First-principles data

Formula	Space group	System	Functional	Remark	Result	experiment
Co5 Fe1 Ga6	Immm, orthorhombic	-	MACE-MPA-0 (machine-learned potential)	without LO-TO splitting	highest phonon wavenumber at q = 0 (without LO–TO splitting) 253 cm⁻¹	-
ordered Sn0.1875Si0.8125	Pm, monoclinic	bismuth-on-tin substitution (site 2 of 3), site fraction 1/6	r2SCAN	-	calculated E_gap (HOMO-LUMO) 0.000 eV	-
Mo3 S4 Se4 W1	Pmm2, orthorhombic	neutral selenium-site vacancy (next to 2 Mo and 1 W), 24-site supercell	r2SCAN50	-	calculated maximum gap around the Fermi energy 2.616 eV; calculated E_gap (HOMO-LUMO) 2.616 eV	-
S2 Se4 Zr3	-	neutral zirconium-site vacancy (next to 4 S and 2 Se) in a sheet, 27-site supercell	PBEsol	doubtful	ionization potential 6.08 eV	-
Al10 Co4 Ta1 Ti1	C2/m, monoclinic	-	EAM (force field)	-	Hill-averaged shear modulus G_H 43.70 GPa; modulus of elasticity (Hill average) 116.0 GPa; highest Γ-point phonon frequency of the simulation cell 349.5 cm⁻¹; ν_VRH 0.327; polycrystalline longitudinal elastic wave velocity v_l 5.803 km/s; speed of sound (shear waves, polycrystal) 2.945 km/s	-
Fe3 Mn2 Ni3 Pt2	P4mm, tetragonal	-	HSEsol	not the ground state	calculated band gap 0.00 eV	-
Cd1 Mg1 Se3 Zn1	Imm2, orthorhombic	(010) face, 4.2 Å slab	HSE06	-	mean nearest-neighbour distance 2.460 angstrom; z_max − z_min of the slab's atomic positions 2.795 angstrom; separation of the closest pair of atoms 2.373 angstrom	-
IrSn	P-3m1	-	r2SCAN+SOC	-	D(E) averaged from about 0.4 eV below to about 0.4 eV above E_F 0.477 states/eV per atom	-
Ag1 In5 Te8	P-42m, tetragonal	antimony-on-tellurium substitution (next to 1 Ag and 2 In), site fraction 1/16	r2SCAN+SOC	doubtful: it includes the strain energy of another functional's geometry	ΔE_sub 1.13 eV	-
O4 Si1 Zr1	I4_1/amd, tetragonal	silver-on-silicon substitution, site fraction 1/6	TM	-	calculated maximum gap around the Fermi energy 2.772 eV; calculated E_gap (HOMO-LUMO) 0.593 eV	undoped O4 Si1 Zr1 (I41/amd): band gap = 7.1 eV (estimate from synchrotron-excited luminescence spectra)
F6 Sc1 V1	Fm-3m, cubic	-	r2SCAN	doubtful: the cells may be in different spin or electronic states, so their differences needn't come from the stated change	D(E) averaged from about 0.4 eV below to about 0.4 eV above E_F 0.501 states/eV per atom	-
Al2 Pd1 Zr2	P4/mbm, tetragonal	-	HSE12	-	calculated band gap 0.00 eV	-
Au6 Cr1 Pd2	C2/m, monoclinic	(010) face, 7.9 Å slab	r2SCAN	not the ground state	surface formation energy 1.30 J/m2	-
Ti3Ir2Ge3	P-62m	(10-10) surface, 12.2 Å film	HSE06	-	WF 4.66 eV	-
S1 Si1 Sn2 Te3	Cm, monoclinic	-	HSE06	-	cell volume per atom 36.7 Å³/atom	-
Ni1 Pd2 Sc1	P4/mmm, tetragonal	neutral antisite palladium on the scandium sublattice, 32-site supercell	PBEsol	doubtful	total spin moment m_s of the cell 3.037 μ_B	-
Ga1 In2 P1 Sb2	P3m1, trigonal	(11-20) face, 8.7 Å slab	r2SCAN	-	calculated band gap 1.07 eV	-
F1 O1 V1	P4_12_12, tetragonal	neutral lithium at an interstitial site, relative to the pure elements, supercell of 24 atoms	PBEsol	-	E_form -0.51 eV	-
Co1 La1 Ni1 P2	I-4m2, tetragonal	-	PBEsol	-	net spin moment 0.22 μ_B/atom	-
Sc3Mo4	I4/mmm	(100) surface, 6.3 Å film	BEEF-vdW	doubtful: it includes the strain energy of another functional's geometry	surface formation energy 2.17 J/m2	-
CsCl-type ScAu	-	(110) face, 19.0 Å slab	r2SCAN	-	surface formation energy 1.24 J/m2	-
M-type GdTaO4	C2/c, monoclinic	selenium-on-tantalum substitution, site fraction 1/4	r2SCAN	doubtful: it includes the strain energy of another functional's geometry	ΔE_sub 9.44 eV	-
As1 Sc2	P4/nmm, tetragonal	(001) face, 14.8 Å slab	HSE06	-	WF 2.44 eV	-
Al6 Au3 Co1	P3m1, trigonal	(11-20) face, 4.2 Å slab	BEEF-vdW	-	calculated band gap 0.00 eV	-
ordered Sr2.5Ca0.5Zn2	P4/mmm, tetragonal	(110) face, 10.9 Å slab	r2SCAN	-	D(E) averaged from about 0.2 eV below to about 0.2 eV above E_F 0.960 states/eV per atom	-
Cd4 Mg2 S3 Se2 Te1	Cm, monoclinic	-	HSE06	-	calculated band gap 1.82 eV	-
S1 Sc2 Si1	R-3m, rhombohedral	(11-20) face, 7.4 Å slab	LDA	-	D(E) averaged from about 0.2 eV below to about 0.2 eV above E_F 0.473 states/eV per atom	-
As3 Ga3 In1 P1	P3m1, trigonal	-	r2SCAN	-	unit-cell parameter a 4.032 angstrom; cell length c 13.35 angstrom	-
Fe1 O6 Sr2 Ta1	Fm-3m, cubic	neutral hydrogen at an interstitial site, 30-site supercell	r2SCAN+rVV10	not the ground state	total spin moment m_s of the cell 14 μ_B; maximum local spin moment 4.054 μ_B	-
Cd2 Pb1 Se4 Zn1	Cm, monoclinic	(010) face, 6.4 Å slab	N12	-	E_vac − E_CBM 3.39 eV	-
Cl5 O2 U2	Cmmm, orthorhombic	-	r2SCAN	-	cell volume per atom 26.8 Å³/atom	-
CuPtSb	Cmce	-	HSE06	doubtful: it includes the strain energy of another functional's geometry	formation energy per atom -0.33 eV atom⁻¹	-